1. Sc4O5 in #87: PBEsol modulus of elasticity in shear 104 GPa, Young's modulus (Y) 259 GPa
2. Pb2ScSbO6 in #146: r2SCAN enthalpy of formation -2.03 eV per atom
3. chalcopyrite ZnSiAs2 in #122: r2SCAN ε_∞ (r2SCAN) 10.91; vs lab value: electronic permittivity 10.308 (in the basal plane)
4. CdAlSbSe in #31: r²SCAN+rVV10 modulus of elasticity in shear 22 GPa, Young's modulus (Y) 59 GPa
5. Heusler LiPd2Si, spin-orbit: if heavy: r2SCAN logarithmic average phonon frequency ω_log in r2SCAN, including any spin-orbit correction 13.6 meV, clean-limit London penetration depth (r2SCAN, with any spin-orbit correction) 31 nm, clean-limit coherence length (r2SCAN, with any SOC correction) 767 nm, r2SCAN pairing gap variation over the Fermi surface, with spin-orbit correction if any 71 %, λ⟨ω²⟩ (r2SCAN, with any SOC correction) 192 meV²
6. HgWS2 in R3m: r²SCAN+rVV10 (remark: with spin-orbit coupling) signed distance to the hull of all other phases (positive above) 40 meV atom⁻¹
7. Ba3Y4O9 in #182: DD-RSH-CAM with spin-orbit coupling calculated energy gap 6.36 eV; vs lab value: Ba3Y4O9 (R3): band gap 5.59 eV (powder, diffuse reflectance)
8. AgTe5 in #63: r²SCAN, intrinsic part, bands filled at 300 K intrinsic spin Hall conductivity calculated with r²SCAN -251 ħ/e S/cm, r2SCAN spin Hall conductivity with spin polarization parallel to the spin current 347 ħ/e S/cm
9. LiNi2Al in #225: r²SCAN+rVV10 calculated energy gap 0.00 eV
10. Ag3CdIn4 in Amm2, (211) surface: r²SCAN+rVV10 surface energy per unit area 0.60 J m⁻²
11. CaAgCdO3 in P-1: HSE06 calculated energy gap 0.69 eV
12. Lu2BiGa3Mo2O12 in #142: r²SCAN+U (remark: the magnetic order is undecided) maximum local moment m_max 1.77 Bohr magnetons, magnetic polarization J 0.00 T, min(E_non-FM) − E_FM -2 meV per magnetic atom
13. RbK3Hg4Sb4Te10Se2 in P1: r2SCAN compression modulus 13 GPa
14. Li3YSb2(01-13) slab in #164: r²SCAN+rVV10 surface energy per unit area 0.75 J m⁻²
15. LiY3S4 in #221: r2SCAN 633 nm reflectivity contrast between light polarizations 0 points, mean imaginary relative permittivity ε″ due to interband transitions in the 800–2500 nm range 0.5, spectrally averaged (700–1350 nm) volume-normalised absorption of a small nanosphere in water 26.0 μm² per μm³, spectrally averaged (400–700 nm) volume-normalised absorption of a small nanosphere in water 24.4 μm² per μm³
16. Cs3KRe2N6 in #36, temperature: 300: Boltzmann equation in r²SCAN average lattice thermal conductivity at room temperature (r2SCAN) 1 W/mK, lowest directional κ_L at room temperature (r2SCAN, phonon BTE) 0.60 W/mK, κ_L,max/κ_L,min at room temperature (r2SCAN, BTE) 2.93, average frequency-normalised phonon linewidth at room temperature (Boltzmann transport, r2SCAN) 3.85 %, coherence fraction κ_C/(κ_P + κ_C) at room temperature from r2SCAN BTE calculations 15.90 %
17. ReRuOsB6 in #40: r2SCAN ρ_calc 11.17 g cm⁻³, signed distance to the hull of all other phases (positive above) 5 meV atom⁻¹, E_coh 6.92 eV per atom, electronic DOS g(E_F) 0.19 per eV per atom
18. ZnAlON in #26: HSE06 BTE-calculated κ_latt in the direction of easiest heat flow at room temperature (DFT-HSE06) 29.89 W/mK
19. CuCd2AlTe4 in #82: HSE06 with spin-orbit coupling E_g,dir − E_g (HSE06+SOC) 0.00 eV, SOC-induced band gap narrowing (HSE06) 0.25 eV
20. rhombohedral BiI3: r2SCAN ion-clamped dielectric constant 5.81; vs lab value: electronic permittivity 7.1 (in the basal plane)
21. Al4Rh2O9 in #165: HSE06 volume 9.1 Å^3/atom
22. Zr2C in #136: r2SCAN enthalpy of formation -0.67 eV per atom
23. YSi8O in #166, temperature: 300: Boltzmann equation in PET-MAD, on a structure that the potential relaxed and DFT didn't direction-averaged lattice thermal conductivity at room temperature from the phonon BTE with a machine-learning interatomic potential 29.65 W/mK, highest principal lattice thermal conductivity at room temperature from the Peierls–Boltzmann equation with a machine-learned force field 38.11 W/mK, κ_L along the lowest-κ direction at room temperature (MLIP, BTE) 12.73 W/mK, highest-to-lowest directional ratio of lattice thermal conductivity κ_l at room temperature obtained by solving the BTE with a machine learning potential (MLP) 2.99, directionally averaged lattice thermal conductivity κ_L of the isotopically pure crystal at room temperature from the phonon BTE with an ML potential 31.37 W/mK, average phonon linewidth-to-frequency ratio at room temperature from the Boltzmann transport equation with a machine-learned interatomic potential 0.53 %
24. IrPTe in #29, temperature: 300: PBEsol lattice thermal conductivity κ_l parallel to c at room temperature from Boltzmann transport calculations with the PBEsol functional 36.92 W/mK